First-principles data

Formula, Space group, System, Theory, Result, measured
monoclinic Be2Zn2STe3, Cm, +1% biaxial strain in the (001) plane, AM05, volume 23.3 Å³ per atom, -
tetragonal La2NiTi3O10, I-4m2, +1.5% biaxial strain in the (110) plane, PBEsol, computed band gap 0.00 eV, -
H2SeO4, P212121, +1% uniaxial strain along [010], rev-vdW-DF2, volume 11.4 Å³ per atom, unstrained H2SeO4 (P212121): volume = 11.54 Å³/atom (diffraction)
tetragonal CuZnCl4, P-4m2, -, PBE+D3, density of states within about 0.2 eV of the Fermi level 0.581 states/eV per atom; spin polarisation near the Fermi level -58.79 %; largest spin moment on one atom 0.497 μB, -